MACE-MPA-0+D3(BJ) (machine-learned potential) gives orthorhombic MgZnO2 in Pmc21, orthorhombic a V/N of 12 Å³ per atom.
WC predicts that orthorhombic K5AuO2I2 in Pbam, orthorhombic (under an applied pressure of 4 GPa) has a calculated band gap of 2.5 eV.
GFN1-xTB (tight binding) gives a two-dimensional crystal of ZrS2 (in-plane uniaxial ε = +4.8%, ⊥ shortest lattice translation) a wavenumber of the lowest-lying optical phonon at the Brillouin zone centre (negative if imaginary) of 126.3 cm⁻¹.
SevenNet-l3i5 (machine-learned potential) predicts that hexagonal Y3CCl5 in P-62m, hexagonal has a V/N of 25 Å³ per atom.
DFT (LDA) predicts that orthorhombic GaPO4 in C2221, orthorhombic has an average electron effective mass of 0.55 m₀.
LAK gives rhombohedral Sn2HfSiO8 in R3m, rhombohedral an average electron effective mass of 0.66 m₀.
hybrid DFT (HSE06) predicts that a sheet of WMoSe4 (remark: doubtful: the gap is so narrow that the bands may be crossed or inverted) has a calculated band gap of 0.1 eV.
hybrid DFT (HSE06) gives orthorhombic InScAl2O6 in Imm2, orthorhombic a calculated band gap of 4.1 eV.
PBE+D3(BJ) gives NbW3S7Se in Pm (+1.5% uniaxial strain along [010]) an E_strain of 2.494 meV/atom and a uniaxial stress (+ tensile, − compressive) of 3.005 GPa.
DFT (PBE) gives orthorhombic NdCoCu4In in Pnma, orthorhombic a heat of formation of -0.1 eV/atom.
r2SCAN+D3(BJ)-ATM gives tetragonal KNbO3 in P4mm, tetragonal (uniaxially strained by -0.75% along [110]) an E_strain of 0.600 meV/atom and a uniaxial stress (+ tensile, − compressive) of -1.991 GPa.
HSEsol gives rhombohedral CsGeI3 a calculated band gap of 0.7 eV. As measured, it has a band gap of 1.6 eV.
MACE-MPA-0+D3(BJ) (machine-learned potential) gives Ga6Al2NP7 in Pm (+1.6% biaxial strain in the (100) plane, other dimensions held) an E_strain of 6.240 meV/atom and an average in-plane normal stress (+ tensile, − compressive) of 3.181 GPa.
optB88-vdW predicts that Ni3O4 spinel has a near-Fermi-level density of states (DOS, window half-width ≈ 0.4 eV) of 0.619 states/eV per atom.
hybrid DFT (HSE06) predicts that rhombohedral InAlN2 in R3m, rhombohedral has a calculated band gap of 1.9 eV. As measured, Al0.5In0.5N (alloy, wurtzite, P63mc) has an optical gap of 2.56 eV (film, sputtered on sapphire, degenerate n-type 10^20-10^21 cm-3, Burstein-Moss shifted).
PBEsol+SOC gives t-HfO2 (remark: without LO-TO splitting) a highest-frequency Γ mode without LO–TO splitting of 664 cm⁻¹. In the lab, HfO2 (P21/c) shows a highest zone-centre phonon of 773 cm⁻¹ (Raman scattering).
DFT (PBEsol) predicts that trigonal In2GaAs3 in P3m1, trigonal has a G_VRH of 29.85 GPa, a polycrystalline Young's modulus (Hill) of 76.58 GPa, an elastic stiffness constant C11 of 102.5 GPa, an elastic stiffness constant C12 of 38.04 GPa, an elastic stiffness constant C13 of 33.12 GPa and an elastic stiffness constant C33 of 114.9 GPa.
DFT (PBEsol) predicts that Nb3VO8 in Cmmm (-1.2% uniaxial strain along [001]) has a near-Fermi-level density of states (DOS, window half-width ≈ 0.4 eV) of 0.456 states/eV per atom, a spin polarization P close to the Fermi level of 27.54 %, a largest atomic spin magnetic moment of 1.783 μB, an E_strain of 1.387 meV/atom and a uniaxial stress (+ tensile, − compressive) of -2.660 GPa.
PBE+D3(BJ) gives trigonal InGaSe2 in P3m1, trigonal (biaxially strained by +0.75% in the (0001) plane) a mh* (harmonic average over directions) of 0.125 m₀, an E_strain of 0.712 meV/atom and an average in-plane normal stress (+ tensile, − compressive) of 0.663 GPa.
HSE06@PBE predicts that rhombohedral Sb2S3 in R-3m, rhombohedral has a calculated direct gap Eg,dir of 0.555 eV. Experimentally, Sb2S3 (Pnma) has a smallest direct gap of 1.72 eV (single crystal, optical absorption).
mBJ gives LaNbO4 in Cmmm (on the lattice of YNbO4) an average electron effective mass of 1.05 m₀.
DFT (PBEsol) predicts that trigonal InGa2PSb2 in P3m1, trigonal (at the lattice parameters of InGa2PAs2) has an average nearest-neighbour interatomic distance of 2.424 Å and an average of the 4 shortest interatomic distances from the Sb site of 2.566 Å.
r2SCAN+rVV10 gives monoclinic MoCrO5S in Pm, monoclinic a calculated band gap of 1.4 eV.
rev-vdW-DF2 gives trigonal Ge2BiGaTe5 in P3m1, trigonal (uniaxially strained by +1% along [1-100]) a V/N of 29 Å³ per atom.